MnP4O11 (P-1): theory against experiment

Volume: calculated: r2SCAN+U 13.06 Å³/atom | experiment: 12.91 Å³/atom (diffraction)